DFT results

[PBE+D3(BJ)] Bi2Te3 (R-3m): mean atomic volume = 33.4 Å3/atom; vs observed: volume = 33.87 Å³/atom (diffraction)
[DFT-PBE] β-Sn3N4 (P63/m), (0001) surface, 6.9 Å film: surface energy γ = 1.48 J m⁻²
[DFT-PBEsol] NbMoPt4Si6 (Pm), Pd on the Pt site (site 3 of 4), 1 out of 8: energy of substitution = 0.35 eV
[DFT-PBE] tetragonal PbTiO3, Sb on the Pb site, 12.5% Sb doping (remark: doubtful): total spin magnetic moment of the cell = 0.107 μ_B, largest local magnetic moment (spin contribution) = 0.017 μ_B
[PBE+D3(BJ)] NbSSe (R3m), P substituting for S, 25% P: unit-cell edge length a = 3.401 Å, unit cell dimension c = 17.78 Å, mean dopant–neighbour distance over the 3 closest atoms = 2.439 Å, change in cell volume per atom = 0.580 %
[optB88-vdW] CdPbSeTe(11-20) surface (P3m1), t_film = 6.9 Å: VBM depth below vacuum = 5.20 eV
[DFT-PBE] BiSb(11-20) surface (R3m), t_film = 4.5 Å: VBM depth below vacuum = 4.34 eV
[DFT-PBEsol] Pb5Se4Te (C2/m): shortest interatomic distance = 3.024 Å